Calculated properties

Experimentally, unstrained Ti (P63/mmc) has a volume of 17.66 Å³/atom (diffraction). According to WC, alpha-Ti ((0001) biaxial strain, ε = +0.8%) has an average volume per atom of 17.0 Å^3/atom.
In the lab, unstrained KTaO3 (perovskite, Pm-3m) shows a band gap of 3.5 eV. At the LDA level, perovskite KTaO$_{3}$ ((001) biaxial strain, ε = -0.75%) shows a computed band gap E$_{g}$ of 2.08 eV.
At the PBEsol level, rhombohedral As1 K4 P1 Zn1 (R3m, rhombohedral) shows a computed band gap E$_{g}$ of 0.86 eV.
According to PBE, TaNb3 (P4/mmm) (on the lattice of TaMo3) has a D(E) averaged from about 0.2 eV below to about 0.2 eV above E$_{F}$ of 1.294 states/eV per atom and an average Fermi velocity of 5.218 10⁵ m/s.
According to MACE-MPA-0 (machine-learned potential), cubic Ru1 Si1 V1 (F$\bar{4}$3m, cubic) has a lowest Γ-point phonon frequency excluding acoustic modes (imaginary reported as negative) of 235.2 cm^-1.
When Bi1 K1 Mg1 (P4/nmm) is measured, a = 4.881, c = 8.382 Å. According to r2SCAN, tetragonal Bi1 K1 Mg1 (P4/nmm, tetragonal) has a lattice constant a of 4.894 angstrom, a lattice constant c of 8.409 angstrom, a ρ$_{calc}$ of 4.491 g/cm³ and a nearest-neighbor distance averaged over all atoms of 3.216 angstrom.
According to r2SCAN, tetragonal Ta1 W2 (I4/mmm, tetragonal) has a D(E) averaged from about 0.2 eV below to about 0.2 eV above E$_{F}$ of 0.381 states/eV per atom, an average Fermi velocity of 7.885 10⁵ m/s, a Voigt–Reuss–Hill shear modulus of 124.6 GPa, an E$_{Hill}$ of 325.0 GPa, a second-order elastic constant C$_{11}$ of 474.9 GPa and a second-order elastic constant C$_{12}$ of 182.2 GPa.
According to PBEsol, tetragonal Al3 Ga1 N4 (P$\bar{4}$m2, tetragonal) has an average volume per atom of 10.7 Å^3/atom.
According to PET-OMAD-S (machine-learned potential), hexagonal Hf1 N4 Zr3 (P$\bar{6}$m2, hexagonal) has an E$_{f}$ of -1.93 eV atom⁻¹.
According to GFN1-xTB (tight binding), C (R-3m) (-1% biaxial strain in the (0001) plane) has a strain energy per atom of 8.264 meV atom⁻¹ and a mean biaxial stress (tension positive) of -15.59 GPa.
According to PBEsol, trigonal N1 W1 Zr1 (P3m1, trigonal) (remark: doubtful) has a phonon-limited basal-plane resistivity at room temperature of 20.71 μΩ·cm, a phonon contribution to the c-axis resistivity at room temperature of 15.84 μΩ·cm, an electron-phonon coupling parameter of 0.420 and an electron MFP at room temperature of 7.312 nm.
At the PBEsol level, wurtzite SiC ((10$\bar{1}$0) biaxial strain, ε = -1.5%) shows a strain energy per atom of 8.314 meV atom⁻¹ and a mean biaxial stress (tension positive) of -8.697 GPa.
In experiments on Mg2Sn (Fm-3m), the volume is 25.80 Å³/atom (diffraction). According to r2SCAN, cubic Mg$_{2}$Sn has an average volume per atom of 25.8 Å^3/atom.
According to PBEsol, cubic Ag1 Nb3 (Pm$\bar{3}$m, cubic) (in the W$_{3}$Ag lattice) has a D(E) averaged from about 0.2 eV below to about 0.2 eV above E$_{F}$ of 1.100 states/eV per atom, an average Fermi velocity of 4.424 10⁵ m/s, a direction-averaged ω$_{p}$ of 7.137 eV and a direction-averaged ρλ of 5.367 10⁻¹⁶ Ω m².
According to WC, tetragonal Ge4 Mo1 W1 (P4/mmm, tetragonal) has a D(E) averaged from about 0.2 eV below to about 0.2 eV above E$_{F}$ of 0.269 states/eV per atom.
According to GFN1-xTB (tight binding), cubic B1 P1 (Fm$\bar{3}$m, cubic) has a D(E) averaged from about 0.2 eV below to about 0.2 eV above E$_{F}$ of 0.390 states/eV per atom, an average Fermi velocity of 10.84 10⁵ m/s and an E − E$_{ZB}$ of 954.5 meV atom⁻¹.
According to PBEsol, tetragonal Al1 N2 Ti1 (P4/nmm, tetragonal) has a D(E) averaged from about 0.2 eV below to about 0.2 eV above E$_{F}$ of 0.192 states/eV per atom.
According to EAM (force field), purple plague (AuAl2) (Fm-3m) (+0.8% biaxial strain in the (110) plane) has a strain energy per atom of -4.224 meV atom⁻¹ and a mean biaxial stress (tension positive) of -3.791 GPa.
At the PET-OMAD-S (machine-learned potential) level, cubic C1 N3 Ti4 (Pm$\bar{3}$m, cubic) shows a Voigt–Reuss–Hill shear modulus of 182.0 GPa, an E$_{Hill}$ of 448.9 GPa, a second-order elastic constant C$_{11}$ of 587.3 GPa, a second-order elastic constant C$_{12}$ of 126.7 GPa, a second-order elastic constant C$_{44}$ of 155.4 GPa and a ν (Hill average) of 0.233.
In the lab, Li (Im-3m) shows a resistivity of 9.47 μΩ cm (298 K). At the PBEsol level, fcc Li shows a resistivity ρ at 300 K of 9.8 μΩ·cm.
At the PBE+D3(BJ) level, cubic SrF$_{2}$ (Fm$\bar{3}$m, cubic) shows a computed direct band gap of 6.995 eV.
According to PBEsol, tetragonal Pd2 Ti1 (I4/mmm, tetragonal) (remark: doubtful: the cell is unstable against strain in DFT) has a second-order elastic constant C$_{11}$ of 183.9 GPa, a second-order elastic constant C$_{12}$ of 223.9 GPa, a second-order elastic constant C$_{13}$ of 150.0 GPa, a second-order elastic constant C$_{33}$ of 257.1 GPa and a second-order elastic constant C$_{44}$ of 78.42 GPa.
At the PET-OMat-S (machine-learned potential) level, ZnIn2 (Fm-3m) shows a Voigt–Reuss–Hill shear modulus of 6.10 GPa, an E$_{Hill}$ of 17.33 GPa, a second-order elastic constant C$_{11}$ of 47.51 GPa, a second-order elastic constant C$_{12}$ of 31.04 GPa, a second-order elastic constant C$_{44}$ of 4.98 GPa and a ν (Hill average) of 0.421.
According to PET-OMAD-S+D3(BJ) (machine-learned potential), hexagonal As1 B1 Ga1 N1 (P$\bar{6}$m2, hexagonal) (remark: without LO-TO splitting) has a top zone-centre optical mode of 917 cm^-1.